First-principles data

formula; symmetry; case; expt.; theory; remark; result
zirconium ditelluride (ZrTe2); P6_3/mmc, hexagonal; -; -; PBE+D3(BJ); -; energy relative to the octahedral (1T) structure 123.1 meV/atom
triiron tetraselenide (Fe3Se4); C2/m, monoclinic; spin-restricted; "Fe3Se4 (C2/m): b = 3.53 Å (diffraction, on the paper's own axes); Fe3Se4 (monoclinic, pseudo NiAs type, C2/m): density = 6.52 g/cm³ (powder, 293 K, X-ray density from cell, neutron diffraction)"; PBEsol; -; "lattice constant a 11.51 Å; lattice constant b 3.491 Å; lattice constant c 5.937 Å; density 7.661 g/cm³; mean distance to the nearest neighbour 2.346 Å"
NaSbF6; Fm-3m; -; -; HSE06; -; calculated smallest direct gap 7.344 eV
HfGeSi; Fdd2, orthorhombic; under 1.5 GPa pressure; -; PET-MAD-S 1.6 (machine-learned potential); -; volume 16.6 Å³ per atom
cubic perovskite cesium copper trichloride; -; -; -; PET-OMat-S (machine-learned potential); -; formation energy -1.26 eV per atom
sphalerite-type cadmium telluride; -; -; band gap = 1.45 eV (298 K); PBEsol; -; calculated band gap 0.64 eV
InAlB2N4; Pm; +3% biaxial strain in the (010) plane, other dimensions held; -; r2SCAN; -; "energy relative to the unstrained cell 25.61 meV/atom; mean in-plane stress, positive in tension 12.79 GPa"
ScTaSbP; P-6m2; +2.4% uniaxial strain along [1-100]; -; PBE; -; density of states within about 0.2 eV of the Fermi level 0.396 states/eV per atom
Cs3AuTe; P63/mmc; at 2 GPa; -; PET-OMat-S (machine-learned potential); -; volume 52.0 Å³ per atom
cubic strontium titanate; Pm-3m, cubic; ε_biax = -1.2% in the (110) plane; unstrained SrTiO3 (perovskite, Pm-3m): band gap = 3.3 eV; revPBE; -; calculated band gap 1.78 eV
LiK5S3; P-62m, hexagonal; -; -; r2SCAN; -; "density 1.752 g/cm³; mean distance to the nearest neighbour 2.815 Å; lattice constant a 8.380 Å; lattice constant c 4.654 Å; mean distance from the Li site to its 3 nearest neighbours 2.361 Å"
NaLiClBr; R3m; -; -; PET-MAD-S 1.6 (machine-learned potential); -; volume 21.3 Å³ per atom
Sn2EuBaO6; P4/mmm, tetragonal; -; -; PBEsol; -; largest spin moment on one atom 6.552 μB
tin monoxide (SnO); Pmn2_1, orthorhombic; ε_biax = +2.4% in the (010) plane; -; LDA; -; lowest optical phonon at the zone centre (negative if imaginary) 99.78 cm⁻¹
SiGe; P6_3mc, hexagonal; -; -; PBE; -; lowest optical phonon at the zone centre (negative if imaginary) 46.77 cm⁻¹
In2AlN3; P-3m1; -2.4% uniaxial strain along [11-20]; -; HSE06@PBE; -; calculated band gap 1.83 eV
Ni6SiS2; I4mm, tetragonal; -; -; r²SCAN+rVV10; doubtful: it includes the strain energy of another functional's geometry; formation energy -0.44 eV per atom
chalcopyrite ZnSnAs2; I-42d; -; -; PBE; without LO-TO splitting; highest zone-center phonon 224 cm⁻¹
InAg2; P6_3/mmc, hexagonal; under 10 GPa pressure; -; PBE; -; density of states within about 0.2 eV of the Fermi level 0.210 states/eV per atom
Mn2MgSe4; Fd-3m, cubic; -; -; PBEsol; doubtful; "density of states within about 0.4 eV of the Fermi level 0.803 states/eV per atom; spin polarisation near the Fermi level -49.36 %"
Al2NP; R3m; -1% uniaxial strain along [1-100]; -; PET-MAD-S 1.6 (machine-learned potential); -; volume 14.8 Å³ per atom
WTiN; P31m, trigonal; ε_biax = +1.2% in the (0001) plane; -; PET-MAD-S 1.6 (machine-learned potential); -; volume 12.2 Å³ per atom
manganese(II) bromide (MnBr2); C2/m, monoclinic; -; -; rev-vdW-DF2; -; "shortest distance from Mn to its first shell of neighbours 2.674 Å; longest distance from Mn to its first shell of neighbours 2.684 Å"
GaInO3; Cm, monoclinic; -; GaInO3 (P63/mmc): volume = 11.42 Å³/atom (diffraction); SevenNet-l3i5+D3(BJ) (machine-learned potential); -; volume 12.2 Å³ per atom